First-principles data

Calculations on fersmite (calcium metaniobate) with SCAN yield a formation energy from the elements of -3.15 eV per atom. In the lab, it shows a formation enthalpy of -2664 kJ/mol, or -3.068 eV/atom (powder, 298.15 K). With PBEsol, we obtain for MnNi (P4/mmm) a formation energy from the elements of -0.10 eV per atom. With optB88-vdW, we obtain for rock-salt HfC (Fm-3m) a formation energy from the elements of -1.03 eV per atom. When HfC (Fm-3m) is measured, the formation enthalpy is -208 kJ/mol (fcc metal sublattice, 298 K). Calculations on α-quartz germanium dioxide with r2SCAN0 yield a formation energy from the elements of -1.80 eV per atom. As measured, GeO2 (P3121) has a formation enthalpy of -550 kJ/mol (298 K, thermochemical tables). Calculations on trigonal cesium nitrate with r2SCAN+D3 yield a formation energy from the elements of -1.11 eV per atom. As measured, CsNO3 (P31) has a formation enthalpy of -506.1 kJ/mol (298.15 K, National Bureau of Standards evaluation of thermochemical measurements). With PBE, we obtain for perovskite europium manganite a formation energy from the elements of -2.39 eV per atom. With BLYP, we obtain for Rb2Zn3(SeO3)4 (P21/c) a formation energy from the elements of -1.24 eV per atom. Calculations on EuCd2P2 (P-3m1) with r2SCANh yield a formation energy from the elements of -0.78 eV per atom. With HSE06, corrected for spin-orbit coupling, we obtain for tetragonal CsAuI3 perovskite a formation energy from the elements of -0.79 eV per atom. With PBE0, we obtain for rhombohedral BiFeO3 (R3c) a formation energy from the elements of -1.43 eV per atom. Calculations on bixbyite-type thulium(III) sulfide with HSE06+D3 yield a formation energy from the elements of -2.40 eV per atom. Calculations on ThOS (P4/nmm) with BLYP yield a formation energy from the elements of -3.12 eV per atom.